Calculated properties

C2 Li4 O1 S5 (P1, No. 1)
functional: HSE06@PBE
calculated band-gap energy: 2.81 eV

Rh (Fm-3m, No. 225), (001)-oriented surface, 5.7 Å film
functional: WC
calculated band-gap energy: 0.00 eV
experiment: bulk Rh (Fm-3m): band gap = 0 eV (a metal, no gap)

ordered PbZr0.5Ti0.5O3 (P4mm, No. 99)
functional: HSE03
calculated band-gap energy: 3.44 eV

CuAu-I Al0.5Ga0.5As
functional: GW (G₀W₀@PBEsol)
calculated band-gap energy: 1.53 eV

NiCu2 (C2/m), (100) surface, 15.2 Å film
functional: LDA
calculated band-gap energy: 0.00 eV

C1 Li1 (Immm, No. 71), (010)-oriented surface, 7.2 Å film
functional: PBE+D3(BJ)
calculated band-gap energy: 2.60 eV

Se1 Zn1, slab cut parallel to the (110) plane, about 10 Å thick, with S for the outermost Se
functional: revTPSS
calculated band-gap energy: 2.02 eV

As1 B2 Sb1 (R3m, No. 160), (11-20)-oriented surface, 8.9 Å film
functional: HSE06
calculated band-gap energy: 0.97 eV

galena (PbS) (Fm-3m, No. 225)
functional: PBEsol
calculated band-gap energy: 0.21 eV
experiment: band gap = 0.4 eV (galena)

Hf1 O2, slab cut parallel to the (100) plane, about 10 Å thick, with S for the outermost O
functional: HSE06@PBE
calculated band-gap energy: 3.06 eV

O4 Ta1 Y1 (P21, No. 4)
functional: PBEsol
calculated band-gap energy: 3.10 eV
experiment: O4 Ta1 Y1 (phase not stated): optical gap = 5.1 eV (absorbance spectrum)

CdZn3O4 (P3m1), (11-20) surface, 5.0 Å film
functional: LDA
calculated band-gap energy: 1.26 eV
experiment: CdZn3O4 (alloy, P63mc): band gap = 2.46 eV (film, near-band-edge luminescence)

Cs2 O1 (R-3m, No. 166), (11-20)-oriented surface, 4.3 Å film
functional: HSE06@PBE
calculated band-gap energy: 1.96 eV
experiment: Cs2 O1 (R-3m): band gap = 2.0 eV (n-type)

Br5 Mg4 P1 (P-62m, No. 189)
functional: revPBE+D3(BJ)
calculated band-gap energy: 2.16 eV

Br6 Cd1 Cs2 Pb1 (P4/mmm, No. 123)
functional: HSE06@PBE
calculated band-gap energy: 2.12 eV

β-Ge3N4, (0001)-oriented surface, 6.2 Å film
functional: HSE06@PBE
calculated band-gap energy: 2.40 eV

3R-MoSSe (R3m, No. 160), two-dimensional structure, 2 layers
functional: PW91
calculated band-gap energy: 0.81 eV
experiment: MoSSe (P3m1): optical gap = 1.68 eV (film, 1 layer, photoluminescence)

fcc Ag, (111)-oriented surface, 9.6 Å film
functional: PBEsol
calculated band-gap energy: 0.00 eV
experiment: bulk Ag (Fm-3m): band gap = 0 eV (a metal, no gap)

As1 B1 (P63/mmc, No. 194), two-dimensional structure, 3 layers
functional: rVV10
calculated band-gap energy: 0.17 eV
experiment: bulk As1 B1 (zincblende, F-43m): band gap = 1.82 eV

MgZnTe2 (R3m)
functional: r2SCAN+D4
calculated band-gap energy: 1.93 eV

ordered In0.6Ga0.4As0.6Sb0.4 (R3m, No. 160), (11-20)-oriented surface, 8.6 Å film
functional: HSE06
calculated band-gap energy: 1.42 eV

rhombohedral Bi2Se3
functional: r2SCAN+D3(BJ)
calculated band-gap energy: 0.64 eV
experiment: band gap = 0.2 eV (trigonal layered, optical measurement)

Be1 Cd1 Se1 Te1 (P3m1, No. 156), (11-20)-oriented surface, 8.3 Å film
functional: PBE+D3(BJ)
calculated band-gap energy: 2.01 eV

Pd1 Pt1 Se4 (P21/c, No. 14)
functional: PBE
remark: doubtful: the gap is so narrow that the bands may be crossed or inverted
calculated band-gap energy: 0.10 eV